At the DFT-PBEsol level, KPZn in P4/nmm shows a heat of formation of -0.42 eV per atom. At the rVV10 level, FeS in P4/nmm (+2% [100] uniaxial strain) shows a density of states N(E) averaged over approximately E_F ± 0.2 eV of 0.544 states/eV per atom, an average electron speed at the Fermi level of 2.981 10⁵ m/s, a strain energy of 1.799 meV/atom and an axial stress under uniaxial loading (tensile positive) of 1.873 GPa. At the DFT (r2SCAN) level, Al2PSb in Pmc21 (+1.2% [001] uniaxial strain) shows a calculated direct gap E_g,dir of 1.207 eV. At the DFT-PBEsol level, AlCaNi2 in R-3m shows a softest optical mode frequency at q = 0 (negative if unstable) of 118.0 1/cm, a phonon resistivity ρ_ph perpendicular to c at T = 300 K of 7.780 micro-ohm cm, a ρ_c (phonon-limited, 300 K) of 37.31 micro-ohm cm, a λ of 0.277 and an electronic MFP λ_e (T = 300 K) of 9.710 nm. At the DFT-PBEsol level, AlGa3In2NP5 in Cm shows a bulk elastic modulus of 84 GPa. According to PET-MAD-S 1.6 (machine-learned potential), LaNNi2P in Cmcm (remark: without LO-TO splitting) has a highest-frequency Γ mode without LO–TO splitting of 465 1/cm. At the r2SCAN+SOC level, CdRh3 in P63/mmc shows a heat of formation of 0.05 eV per atom. At the HSE06+D3(BJ) level, FI2KSn in P21/m shows a volume per atom of 30.1 Å^3/atom. Experiment gives LiPd (Pm-3m) a volume of 13.19 Å³/atom (diffraction). According to WC, B2 LiPd has a volume per atom of 12.8 Å^3/atom. At the PET-OMat-S (machine-learned potential) level, CoIrNb in P63/mmc (ε = +3.6% along [11-20], all other strain components zero) shows a strain energy of 22.54 meV/atom and an axial stress under uniaxial loading (tensile positive) of 13.63 GPa. At the DFT (r2SCAN) level, Cu4LaPd in Cmmm shows a volume per atom of 15.9 Å^3/atom. At the HSEsol level, MnMo2Ti3 in R-3m shows a polycrystalline shear modulus in the Voigt-Reuss-Hill approximation of 88.52 GPa, an E_Hill of 229.8 GPa, an elastic tensor component C11 of 306.6 GPa, an elastic tensor component C12 of 90.79 GPa, an elastic tensor component C13 of 152.4 GPa and an elastic tensor component C33 of 308.9 GPa.